DFT results

crystal  symmetry  case  observed  method  computed widest gap near the Fermi level [eV]  computed gap between filled and empty levels [eV]  net spin moment of the cell [μB]  largest spin moment on one atom [μB]
LiCoPO4 (lithium cobalt phosphate)  C2/c  neutral Li_P, 42 atoms/cell  undoped LiCoPO4 (Pnma): optical gap 4.6 eV (powder, main absorption edge in diffuse reflectance)  HSE06  1.901  1.901  22  3.041